Within PBE, ordered Ba₀.₂₅Sr₀.₂₅Ca₀.₅TiO₃ (#139) (ε_biax = +3% in the (001) plane, all other strains zero) is found to have an avg. NN distance rNN of 2.139 Å, a minimum distance from Ti to its nearest neighbors of 1.920 Å and a distance from titanium to the furthest atom in its first coordination sphere of 2.026 Å.

Within PBE, TiNbO₄ (#115) (external pressure of 8 GPa) is found to have a net magnetic moment μ of 0.16 μ_B/atom.

Within LDA, CsZnF₃ (#221) is found to have a formation energy of -2.73 eV per atom.

Within HSE06, ScGaO₃ (#161) (keeping the ScAlO₃ lattice) is found to have a calculated smallest direct gap of 6.694 eV.

Mn₃NiN (#123) (under uniaxial strain of +1% in the [110] direction, other dimensions fixed) was studied in PBEsol, where its density of electronic states g(E) within roughly 0.2 eV on either side of the Fermi level equals 0.940 states/eV per atom, its spin polarization around the Fermi energy equals 49.80 %, its largest atomic spin magnetic moment equals 2.754 μ_B and its strain-induced change in total energy equals 1.198 meV atom⁻¹.

Within PET-OMat-S (machine-learned potential), NiPtF₆ (#148) (-0.75% (0001) biaxial strain) is found to have an atomic volume of 12.6 A^3/atom. In experiments on unstrained NiPtF6 (R-3), the volume is 12.00 Å³/atom (diffraction).

Within HSE06@PBE, cubic perovskite YAlO3 (Pm-3m) (at 2 GPa) is found to have a calculated band gap of 4.72 eV.

Mg4NPCl2 (I-4m2) was studied in AM05, where its atomic volume equals 17.4 A^3/atom.

W3MoGeSi7 (Pmm2) (+2.25% shear strain between [001] and [010]) was studied in LDA, where its density of electronic states g(E) within roughly 0.4 eV on either side of the Fermi level equals 0.146 states/eV per atom.

Cd₃BeS₂Se₂ (#35) was studied in PBEsol, where its Hill shear modulus equals 22.27 GPa, its aggregate Young's modulus Y (VRH) equals 59.73 GPa, its Poisson's ratio from the Hill-averaged bulk and shear moduli equals 0.341, its polycrystalline longitudinal sound velocity equals 4.256 km s⁻¹ and its shear sound speed (polycrystalline) equals 2.091 km s⁻¹.

Within WC, ordered PbSe₀.₂₅S₀.₂₅Te₀.₅ (#123) is found to have a formation energy of -0.46 eV per atom.

VTi₂NiSi₄ (#6) (keeping the ZrTi₂NiSi₄ lattice) was studied in PBE, where its avg. NN distance rNN equals 2.456 Å and its average nearest-neighbor distance at the 14-coordinate V site equals 2.946 Å.

Within PBE+D3(BJ), ordered Hf₀.₂Ti₀.₈S₀.₆Se₁.₄ (#156) (+1.2% (0001) biaxial strain) (remark: doubtful) is found to have a density of electronic states g(E) within roughly 0.4 eV on either side of the Fermi level of 0.270 states/eV per atom.

TaMo (Cmmm) was studied in PBEsol, where its density of electronic states g(E) within roughly 0.2 eV on either side of the Fermi level equals 0.724 states/eV per atom and its avg. Fermi velocity vF equals 6.477 10⁵ m/s.

Ca₂TiSnO₆ (#123) was studied in BLYP+U (remark: doubtful), where its directionally averaged hole effective mass (harmonic mean) equals 1.232 m0.

ScAlP₂ (#156) (external pressure of 4 GPa) was studied in r2SCAN, where its calculated smallest direct gap equals 2.105 eV.

Within rev-vdW-DF2, SnBrI (#156) is found to have an atomic volume of 37.2 A^3/atom.

A sheet of SbVSe4 (-0.8% uniaxial strain in its plane, at right angles to a shortest lattice vector) was studied in MACE-MPA-0 (machine-learned potential), where its strain-induced change in total energy equals 0.354 meV atom⁻¹ and its σ2D (uniaxial, tensile positive) equals -0.345 N/m.

Within PET-OMat-S+D3(BJ) (machine-learned potential), MgLa₂O₄ (#139) (+1.6% (001) biaxial strain) is found to have an atomic volume of 13.8 A^3/atom.

InGaAlN3 (P3m1) (+2.4% uniaxial strain along [0001]) was studied in PBEsol, where its calculated band gap equals 0.62 eV.

Within LDA, AgCuO4 (Imma) (remark: doubtful: it includes the strain energy of another functional's geometry) is found to have a formation energy of -0.01 eV per atom.

NbMo₃N₄ (#186) (external pressure of 5 GPa) was studied in r2SCAN, where its density of electronic states g(E) within roughly 0.4 eV on either side of the Fermi level equals 0.426 states/eV per atom.

Sc2InAlN4 (R3m) (+1.5% biaxial strain in the (0001) plane) was studied in PBEsol, where its atomic volume equals 11.1 A^3/atom.

B2 MgAu was studied in PBEsol, where its atomic volume equals 17.3 A^3/atom. Experimentally, it has a volume of 17.31 Å³/atom (diffraction).

Within HSE06, double perovskite Cs₂AgInBr₆ (#225) is found to have a calculated band gap of 1.37 eV. In the lab, it shows an optical gap of 2.36 eV (powder, diffuse reflectance).

Within PBE, wurtzite ZnTe is found to have an atomic volume of 29.5 A^3/atom. In experiments on it, the volume is 27.59 Å³/atom (diffraction).

Cd2STe (P3m1) (-1% uniaxial strain along [11-20]) was studied in PBEsol, where its atomic volume equals 29.3 A^3/atom.

AuAgBrI (P3m1) was studied in PBE+D3(BJ), where its atomic volume equals 28.7 A^3/atom.

Within SevenNet-l3i5 (machine-learned potential), Ti3InN4 (Pm-3m) (on the lattice of Zr3InN4) is found to have a polycrystalline longitudinal sound velocity of 6.110 km s⁻¹, a shear sound speed (polycrystalline) of 3.469 km s⁻¹ and a Debye temperature ΘD from the average sound velocity of 494.0 K.

SrAl₂B₂S₇ (#155) was studied in PBEsol, where its electron effective mass equals 0.96 m0.

PbHgS₂ (#160) was studied in rev-vdW-DF2, where its formation energy equals -0.32 eV per atom.

Within SevenNet-l3i5 (machine-learned potential), ScFe₅ (#191) (external pressure of 6 GPa) is found to have an atomic volume of 12.8 A^3/atom.